DFT results

DFT (PBE) run on B4P3N (P-43m) (remark: without LO-TO splitting) finished: highest phonon wavenumber at q = 0 (without LO–TO splitting) = 862 cm-1
optB88-vdW run on Cd3Na2Te4 (P-43m) (remark: doubtful; without LO-TO splitting) finished: highest phonon wavenumber at q = 0 (without LO–TO splitting) = 187 cm-1
DFT (PBEsol) run on Al3As2Sb (Imm2), -1% uniaxial strain along [010] (remark: without LO-TO splitting) finished: highest phonon wavenumber at q = 0 (without LO–TO splitting) = 353 cm-1
EAM (force field) run on L10 FeNi, biaxially strained by -0.5% in the (001) plane (remark: without LO-TO splitting) finished: highest phonon wavenumber at q = 0 (without LO–TO splitting) = 297 cm-1
MACE-MPA-0+D3(BJ) (machine-learned potential) run on MgZnSi2O6 (R3) (remark: without LO-TO splitting) finished: highest phonon wavenumber at q = 0 (without LO–TO splitting) = 771 cm-1
SevenNet-l3i5 (machine-learned potential) run on SnS2 (I-42d) (remark: doubtful: it relaxed to a cell whose proportions differ from the given one's by over 8%; without LO-TO splitting) finished: highest phonon wavenumber at q = 0 (without LO–TO splitting) = 351 cm-1 [experiment: SnS2 (P-3m1): highest zone-centre phonon = 339 cm⁻¹ (single crystal, room-temperature far-infrared reflectivity)]
vdW-DF-cx run on delta1-MoN (remark: without LO-TO splitting) finished: highest phonon wavenumber at q = 0 (without LO–TO splitting) = 510 cm-1
PET-OMat-S (machine-learned potential) run on Sn4CoTh (Cmcm) (remark: doubtful: it relaxed to a cell whose proportions differ from the given one's by over 8%; without LO-TO splitting) finished: highest phonon wavenumber at q = 0 (without LO–TO splitting) = 219 cm-1
PET-OMat-S (machine-learned potential) run on Si4GeCSn2 (Pm) (remark: without LO-TO splitting) finished: highest phonon wavenumber at q = 0 (without LO–TO splitting) = 617 cm-1
PET-OMat-S (machine-learned potential) run on BiAl2LaO6 (R32) (remark: without LO-TO splitting) finished: highest phonon wavenumber at q = 0 (without LO–TO splitting) = 712 cm-1
DFT (PBEsol) run on Ge (Ia-3) (remark: without LO-TO splitting) finished: highest phonon wavenumber at q = 0 (without LO–TO splitting) = 253 cm-1 [experiment: Ge (Fd-3m): highest zone-centre phonon = 301 cm⁻¹ (Raman spectroscopy)]
DFT (PBEsol) run on AgLaO2 (R-3m) (remark: without LO-TO splitting) finished: highest phonon wavenumber at q = 0 (without LO–TO splitting) = 580 cm-1
PET-OMat-S (machine-learned potential) run on Ga4Na (I4/mmm), ε = +1% along [001], all other strain components zero (remark: without LO-TO splitting) finished: highest phonon wavenumber at q = 0 (without LO–TO splitting) = 219 cm-1
DFT (PBEsol) run on AlN (Fm-3m), applied [001]–[110] shear of +2.4% (remark: doubtful: differences from other cells or methods may come from unequal k-meshes, smearings or other settings; without LO-TO splitting) finished: highest phonon wavenumber at q = 0 (without LO–TO splitting) = 468 cm-1 [experiment: AlN (F-43m): highest zone-centre phonon = 646 cm⁻¹ (film, infrared spectroscopic ellipsometry)]
SCAN run on zinc-blende HgO (remark: without LO-TO splitting) finished: highest phonon wavenumber at q = 0 (without LO–TO splitting) = 175 cm-1
GFN1-xTB (tight binding) run on PbSi5C6 (P31m) (remark: without LO-TO splitting) finished: highest phonon wavenumber at q = 0 (without LO–TO splitting) = 803 cm-1